Simulation summary

Formula; Space group; System; lab value; Functional; Remark; Volume per atom [Å³/atom]
Co2 Hf3 Ni3; P-62m; -; -; r2SCAN meta-GGA; -; 14.3
Fe5CoSi2; P-4m2; -; -; SevenNet-l3i5 (machine-learned potential); -; 11.0
Ag1 Na1 O4 P1 Tl1; I-4; -; -; HSE06 hybrid DFT; -; 15.0
monoclinic InTaO4; -; -; volume 11.98 Å³/atom (diffraction); AM05; -; 12.2
Co8 Ge1 Si1 Y2; Immm; -; -; PET-OMat-S (machine-learned potential); -; 13.8
L12 TiIr3; -; pressurized to 4 GPa; TiIr3 (Pm-3m) at ambient pressure: volume 14.36 Å³/atom (diffraction); MS-B86bl; -; 13.9
N; P6_3/mmc; (0001)-plane biaxial strain: -1%; -; rev-vdW-DF2; doubtful: two programs disagree under rev-vdW-DF2; 21.6
Ba3La6CoIr2; P-31m; -; -; r2SCAN meta-GGA; -; 39.3